TASK gives Br (Cmce) a calculated Eg^dir of 1.964 eV.
GW (G0W0@r2SCAN) gives ZrTeSe4 (#12) (+1.5% biaxial strain in the (100) plane) a calculated Eg^dir of 0.990 eV.
DFT (PBEsol) predicts that Ba5SnS6 (#12) (+3% biaxial strain in the (100) plane) has a calculated Eg^dir of 2.010 eV.
hybrid DFT (HSE06) predicts that CaSnTe2 (P4/mmm) (remark: doubtful) has a calculated Eg^dir of 0.482 eV.
M05 predicts that Cs2AgRhCl6 (#225) has a calculated Eg^dir of 3.212 eV and a median of the optical transition energies of 10.31 eV.
hybrid DFT (HSE06) predicts that ordered MgPbS1.5Se0.5 (#35) has a calculated Eg^dir of 1.940 eV and an orientationally averaged effective hole mass (harmonic average) of 0.516 m0.
M05 predicts that Zn2Si2P3Sb (C2) has a calculated Eg^dir of 2.434 eV.
DFT (r2SCAN) gives beta-zinc molybdate a calculated Eg^dir of 2.539 eV. Experiment gives it a band gap of 3.22 eV (wolframite).
hybrid DFT (HSE06) gives SnO2 (Fd-3m) (-3.6% uniaxial strain along [110], other dimensions held) a calculated Eg^dir of 3.822 eV, an elastic strain energy of 12.83 meV per atom and a tension-positive uniaxial stress of -7.471 GPa. As measured, unstrained SnO2 (P42/mnm) has a band gap of 3.6 eV (300 K, optical).
hybrid DFT (HSE06) gives MgZnGeO4 (#8) a calculated Eg^dir of 3.820 eV and a median of the optical transition energies of 11.83 eV.
hybrid DFT (HSE06) gives GeAs4STe6 (P-3m1) (+1% biaxial strain in the (0001) plane) a calculated Eg^dir of 0.589 eV.
GW (G0W0@PBEsol) gives ordered BCl1.5I1.5 (#174) (at 1 GPa) a calculated Eg^dir of 4.673 eV.